Cs4UGe8O20 (P21/c): calculated and measured properties

Volume
- calculated, r²SCAN+U: 17.32 Å³/atom
- lab: 17.05 Å³/atom (296 K, diffraction)